NaSr3RuO6 [R-3c] by DFT-r2SCAN → maximum local magnetic moment 1.58 μ_B, volume magnetization μ$_{0M}$ 0.00 T, min(E$_{non}$-FM) − E$_{FM}$ -22 meV per magnetic atom
Ni$_{3}$AlO$_{6}$ [P$\bar{3}$m1] by r²SCANh (remark: the magnetic order is undecided) → maximum local magnetic moment 1.67 μ_B, volume magnetization μ$_{0M}$ 0.30 T, min(E$_{non}$-FM) − E$_{FM}$ -8 meV per magnetic atom
RuIr$_{8}$As$_{23}$ [Pm] by DFT-r2SCAN → maximum local magnetic moment 0.79 μ_B, volume magnetization μ$_{0M}$ 0.00 T, min(E$_{non}$-FM) − E$_{FM}$ -2 meV per magnetic atom
TiV5C4 [C2/m] by DFT-r2SCAN (remark: the magnetic order is undecided) → maximum local magnetic moment 0.10 μ_B, volume magnetization μ$_{0M}$ 0.04 T, modulus of the electron spin polarization P(E$_{F}$) 8 %, min(E$_{non}$-FM) − E$_{FM}$ 1 meV per magnetic atom
Cr$_{3}$TiTe$_{8}$ [P$\bar{3}$m1] by r²SCAN+rVV10 → maximum local magnetic moment 2.94 μ_B, volume magnetization μ$_{0M}$ 0.28 T, modulus of the electron spin polarization P(E$_{F}$) 36 %, min(E$_{non}$-FM) − E$_{FM}$ 6 meV per magnetic atom
Rb$_{8}$Li$_{8}$Mg$_{7}$FeO$_{16}$ [Cm] by DFT-r2SCAN (remark: the magnetic order is undecided) → maximum local magnetic moment 3.13 μ_B, volume magnetization μ$_{0M}$ 0.08 T, min(E$_{non}$-FM) − E$_{FM}$ -1 meV per magnetic atom
Ti$_{2}$VMo$_{2}$ [R$\bar{3}$m] by DFT-r2SCAN (remark: the magnetic order is undecided) → maximum local magnetic moment 0.30 μ_B, volume magnetization μ$_{0M}$ 0.09 T, modulus of the electron spin polarization P(E$_{F}$) 0.00 %
ScTi [P-6m2] by r²SCAN+rVV10 → maximum local magnetic moment 0.82 μ_B, volume magnetization μ$_{0M}$ 0.00 T, modulus of the electron spin polarization P(E$_{F}$) 0.00 %, min(E$_{non}$-FM) − E$_{FM}$ -19 meV per magnetic atom
ZrCoZn [Imma] by DFT-r2SCAN → maximum local magnetic moment 1.68 μ_B, volume magnetization μ$_{0M}$ 0.22 T, modulus of the electron spin polarization P(E$_{F}$) 4 %, min(E$_{non}$-FM) − E$_{FM}$ 46 meV per magnetic atom
Ca$_{8}$Mg$_{8}$SiO$_{4}$(AsO$_{4}$)$_{7}$F$_{8}$ [C2] by r²SCANh (remark: the magnetic order is undecided) → maximum local magnetic moment 0.39 μ_B, volume magnetization μ$_{0M}$ 0.02 T
CsGdHgTe$_{3}$ [Cmcm] by r²SCAN+rVV10 → maximum local magnetic moment 7.02 μ_B, volume magnetization μ$_{0M}$ 0.00 T, min(E$_{non}$-FM) − E$_{FM}$ -1 meV per magnetic atom
Mg$_{4}$Mo$_{2}$O$_{9}$ [C2/c] by DFT-HSE06 (remark: the magnetic order is undecided) → maximum local magnetic moment 0.46 μ_B, volume magnetization μ$_{0M}$ 0.15 T, min(E$_{non}$-FM) − E$_{FM}$ 0.0 meV per magnetic atom
FeIn$_{24}$Si$_{11}$S$_{36}$ [P1] by r²SCAN+rVV10 (remark: the magnetic order is undecided) → maximum local magnetic moment 3.25 μ_B, volume magnetization μ$_{0M}$ 0.03 T, min(E$_{non}$-FM) − E$_{FM}$ 0.0 meV per magnetic atom
Fe8Al3 [R-3m] by r²SCAN+rVV10 → maximum local magnetic moment 2.68 μ_B, volume magnetization μ$_{0M}$ 1.72 T, modulus of the electron spin polarization P(E$_{F}$) 68 %, min(E$_{non}$-FM) − E$_{FM}$ 18 meV per magnetic atom
V$_{2}$Pt$_{3}$ [I4/mmm] by DFT-r2SCAN → maximum local magnetic moment 1.02 μ_B, volume magnetization μ$_{0M}$ 0.00 T, modulus of the electron spin polarization P(E$_{F}$) 0.00 %, min(E$_{non}$-FM) − E$_{FM}$ -43 meV per magnetic atom
MnCdSb [P4/nmm] by DFT-r2SCAN → maximum local magnetic moment 3.97 μ_B, volume magnetization μ$_{0M}$ 0.00 T, modulus of the electron spin polarization P(E$_{F}$) 0.00 %, min(E$_{non}$-FM) − E$_{FM}$ -44 meV per magnetic atom
Ca3Ru2O7 [I4/mmm] by DFT-r2SCAN (remark: the magnetic order is undecided) → maximum local magnetic moment 1.11 μ_B, volume magnetization μ$_{0M}$ 0.32 T, modulus of the electron spin polarization P(E$_{F}$) 86 %, min(E$_{non}$-FM) − E$_{FM}$ 0.0 meV per magnetic atom; vs experiment: Ca3Ru2O7 (orthorhombic bilayer Ruddlesden-Popper, Cmc21): ordered moment 1.95 μB (single crystal, for Ru, vibrating sample magnetometry)
Sr8RhZr7O24 [P-1] by r²SCAN0 (remark: the magnetic order is undecided) → maximum local magnetic moment 0.61 μ_B, volume magnetization μ$_{0M}$ 0.02 T
SrAg7Au8F32 [I422] by PBE0 → maximum local magnetic moment 0.07 μ_B, volume magnetization μ$_{0M}$ 0.02 T
CoGa8Sn7F40 [C2] by DFT-r2SCAN (remark: the magnetic order is undecided) → maximum local magnetic moment 2.52 μ_B, volume magnetization μ$_{0M}$ 0.04 T, min(E$_{non}$-FM) − E$_{FM}$ 0.0 meV per magnetic atom
Y11Al20RuO48 [F222] by DFT-r2SCAN (remark: the magnetic order is undecided) → maximum local magnetic moment 2.02 μ_B, volume magnetization μ$_{0M}$ 0.04 T, min(E$_{non}$-FM) − E$_{FM}$ 0.0 meV per magnetic atom
Sr$_{16}$BiSc$_{7}$W$_{8}$O$_{48}$ [P$\bar{1}$] by r²SCAN+U (remark: the magnetic order is undecided) → maximum local magnetic moment 0.44 μ_B, volume magnetization μ$_{0M}$ 0.09 T, min(E$_{non}$-FM) − E$_{FM}$ 0.0 meV per magnetic atom
Gd3Ni6In2 [Im-3m] by DFT-r2SCAN (remark: the magnetic order is undecided) → maximum local magnetic moment 7.08 μ_B, volume magnetization μ$_{0M}$ 1.35 T, modulus of the electron spin polarization P(E$_{F}$) 5 %, min(E$_{non}$-FM) − E$_{FM}$ 1 meV per magnetic atom
FeIn$_{2}$ [P4/mmm] by DFT-r2SCAN → maximum local magnetic moment 2.75 μ_B, volume magnetization μ$_{0M}$ 0.00 T, modulus of the electron spin polarization P(E$_{F}$) 0.00 %, min(E$_{non}$-FM) − E$_{FM}$ -63 meV per magnetic atom